Calculated properties

compound; space group; functional; volume [Å3/atom]; observed
barium lead titanium oxide (BaPbTi₂O₆); Amm2, no. 38; HSE06 hybrid DFT; 13.4; -
LiTaSiO₅; C2/c, no. 15; r2SCAN meta-GGA; 11.9; LiTaSiO5 (P21/c): volume 11.91 Å³/atom (diffraction)
Y2AlSi2; Immm; DFT (PBEsol); 19.8; volume 20.17 Å³/atom (diffraction)
NaAlP2S6; Fdd2; r2SCAN meta-GGA; 23.5; -
cobalt zinc silicide (Co₂ZnSi); Fm3̄m, no. 225; DFT (PBEsol); 10.7; -
Sc-Os-Pb compound Sc₂OsPb; Fm3̄m, no. 225; r2SCAN meta-GGA; 19.5; -
NiGaF6; R-3; r2SCAN meta-GGA; 11.4; -
Zr₃C₂Bi; P6₃/mmc, no. 194; r2SCAN meta-GGA; 16.8; -
cesium copper oxide (CsCuO); I4/mmm, no. 139; r2SCAN+rVV10; 23.8; CsCuO (Ama2): volume 25.60 Å³/atom (diffraction)
hafnium zirconium arsenide (Hf₂ZrAs); P4₂/n, no. 86; r2SCAN meta-GGA; 20.2; -
Ge₂Te₂Se; Cmc2₁, no. 36; r2SCAN+rVV10; 26.1; -
Mn-Ir compound MnIr₂; Cmcm, no. 63; r2SCAN meta-GGA; 13.8; -
NiAs-type VP; P6₃/mmc, no. 194; DFT (PBEsol); 12.9; volume 13.62 Å³/atom (diffraction)
Ba₁₆Sc₇VMo₈O₄₈; I4/mmm, no. 139; r2SCAN+U; 13.7; -
Sc-Pd-Cu compound ScPd₁₅Cu₄; P4/mmm, no. 123; r2SCAN meta-GGA; 14.4; -
dysprosium bismuth telluride (Dy₅Bi₄Te); I4/m, no. 87; r2SCAN meta-GGA; 30.8; -
scandium iridium carbide (Sc₁₆IrC₈); P3̄m1, no. 164; r2SCAN meta-GGA; 18.0; -
magnesium vanadium oxide (Mg₂V₄O₉); Cc, no. 9; r2SCAN+U; 10.0; -
Ba3CaTa2O9; P-3m1; HSE06 hybrid DFT; 14.7; -
Ag₂₄Sb₇CS₃₂; Cm, no. 8; r2SCANh; 23.4; -
W3Si4; I4mm; r2SCAN meta-GGA; 14.1; -
nickel tantalum sulfide (Ni₂Ta₉S₆); P6̄2m, no. 189; r2SCAN+rVV10; 17.6; -
CdSiP₂; P4̄m2, no. 115; r2SCAN meta-GGA; 21.2; -
tantalum gallium nitride (Ta₃GaN); Cmcm, no. 63; r2SCAN meta-GGA; 14.3; -